{"formula": "ZrTa2C3", "sg": "I4/mmm", "case": "(001) surface, 6.8 Å film", "xc": "r2SCAN meta-GGA", "remark": "doubtful", "density of states within about 0.2 eV of the Fermi level [states/eV per atom]": 0.239}
{"formula": "AlPd4ZnZr2", "sg": "P-3m1", "case": "V_Zn^{0} defect, 72 atoms/cell", "xc": "r2SCAN+D3(BJ)", "density of states within about 0.4 eV of the Fermi level [states/eV per atom]": 0.531}
{"formula": "NiO4V(001) slab", "sg": "C2/m", "case": "t_film = 12.0 Å", "xc": "HSE06 hybrid DFT", "remark": "doubtful", "ionization energy [eV]": 7.00}
{"formula": "ZrFeNi4", "sg": "F-43m", "case": "Cu substituting for Ni, 1 in 16", "xc": "r2SCAN meta-GGA", "lattice constant a [Å]": 6.711, "mean distance from the doped site to its 6 nearest neighbours [Å]": 2.395, "change in volume per atom [%]": 0.390}
{"formula": "CCr2Si2Y2(100) slab", "sg": "C2/m", "case": "t_film = 8.5 Å", "xc": "r2SCAN+rVV10", "calculated band gap [eV]": 0.00}
{"formula": "Sc4Pt2CuZn", "sg": "R-3m", "xc": "r2SCAN meta-GGA", "lattice constant a [Å]": 4.637, "lattice constant c [Å]": 22.71, "density [g/cm³]": 8.233, "mean distance to the nearest neighbour [Å]": 2.815, "shortest distance between two atoms [Å]": 2.794}
{"formula": "NiRu4", "sg": "Immm", "xc": "optB86b-vdW", "remark": "doubtful: it includes the strain energy of another functional's geometry", "formation energy [eV per atom]": 0.11}
{"formula": "ScO", "sg": "R-3m", "case": "(11-20) surface, 9.8 Å film", "xc": "r2SCAN meta-GGA", "surface energy [J/m²]": 1.22}
{"formula": "β-B3Si", "xc": "r2SCAN+rVV10", "calculated widest gap near the Fermi level [eV]": 1.533, "calculated gap between filled and empty levels [eV]": 1.533, "lab value": "band gap 2.0 eV (diffuse reflectance)"}
{"formula": "CoRuTaZn(110) slab", "sg": "F-43m", "case": "t_film = 12.7 Å", "xc": "r2SCAN+rVV10", "calculated band gap [eV]": 0.00}
{"formula": "MoS8TiW2", "sg": "Pmm2", "xc": "OFR2", "density of states within about 0.4 eV of the Fermi level [states/eV per atom]": 0.281}
{"formula": "Ag3Mg3Pd2(10-10) slab", "sg": "P-62m", "case": "t_film = 6.3 Å", "xc": "mBEEF", "work function [eV]": 4.10}